Calculated properties

Ga3Ge3LuO14Si in C2/m, No. 12 / SevenNet-0 (machine-learned potential) / volume 10.1 Å³ per atom
OScSe in Cmce, No. 64 / r2SCAN+D3(BJ)-ATM / volume 15.3 Å³ per atom
GeY2 in R-3m, No. 166 / mBEEF / volume 30.7 Å³ per atom
Hf2SiS6 in P-31m / PET-MAD-S 1.6+D3(BJ) (machine-learned potential) / volume 21.8 Å³ per atom
Ti3C in Immm / HSEsol / volume 14.1 Å³ per atom
Sc4As3Se in Pm-3m / BEEF-vdW / volume 20.7 Å³ per atom
SnSi4Ge2C3 in Cm / PET-MAD-S 1.6 (machine-learned potential) / volume 15.0 Å³ per atom
Mg2TiZn6 in P6/mmm / HISS / volume 16.2 Å³ per atom
Ca4ClHN2 in R-3m, No. 166 / r2SCAN+D3(BJ)-ATM / volume 17.2 Å³ per atom
NbTi3Zn2 in P4/mmm, No. 123 / PBEsol / volume 15.6 Å³ per atom
B4LuY3 in Cm, No. 8 / PBEsol / volume 17.3 Å³ per atom
LiGeN in P63mc / HSE06 / volume 12.0 Å³ per atom
Hg3MgS2SeTe in Cm, No. 8 / PBEsol+D3(BJ) (remark: doubtful: it relaxed to a cell whose proportions differ from the given one's by over 8%) / volume 25.8 Å³ per atom
MnTe (manganese monotelluride) in Cmc2_1, No. 36, +1.2% isotropic strain within the (100) plane / PBEsol / volume 29.3 Å³ per atom [experiment: unstrained MnTe (P63/mmc): volume = 25.25 Å³/atom (diffraction)]
Al5InP6 in C222, No. 21 / r2SCAN / volume 21.3 Å³ per atom
ScGe (scandium monogermanide) in P2_1/m, No. 11 / PET-OMAD-S (machine-learned potential) / volume 18.5 Å³ per atom
Hg2SSe3Zn2 in R3m, No. 160 / r2SCAN / volume 25.1 Å³ per atom
Ba3S4Sn in Pmm2, No. 25, under 6 GPa / r2SCAN / volume 27.0 Å³ per atom
C4SiTiV2 in P3m1, No. 156, uniaxial [0001] strain of +2.25% / HSE06 / volume 11.5 Å³ per atom
Bi3GaHf2 in P-4m2, No. 115, under 3 GPa / r2SCAN / volume 23.3 Å³ per atom
Ge3W2 in I4/mmm, No. 139 / r2SCAN / volume 15.1 Å³ per atom
GeTi2Zn in I4/mmm, No. 139 / rev-vdW-DF2 / volume 15.2 Å³ per atom
Cl5Rb2Sc in P4/mmm, No. 123 / PET-OMat-S (machine-learned potential) / volume 34.4 Å³ per atom
BeOsGe in I4mm / r2SCAN / volume 12.1 Å³ per atom
ordered Sc0.5Ga0.5N in R-3m, No. 166 / TM / volume 10.4 Å³ per atom
ordered SrS0.5Te0.5 in R-3m, No. 166 / PBEsol+D3(BJ) / volume 30.1 Å³ per atom
C3Ge2Si5 in Imm2, No. 44 / SevenNet-l3i5 (machine-learned potential) / volume 13.9 Å³ per atom
Al5Pt2Rh3 in P4/mmm, No. 123 / r2SCAN / volume 13.7 Å³ per atom
RbZn4P3 in R-3m / PET-OMat-S+D3(BJ) (machine-learned potential) / volume 20.1 Å³ per atom [experiment: RbZn4P3 (P4/mmm): volume = 20.74 Å³/atom (200 K, diffraction)]
Ba2SrLa3Ca6 in I4mm / r2SCAN+rVV10+SOC / volume 45.1 Å³ per atom
AgAu2CuIn in P3m1, No. 156 / r2SCAN / volume 18.7 Å³ per atom
Ag6Ca3Ga2Sr in R3m, No. 160 / PBEsol / volume 21.2 Å³ per atom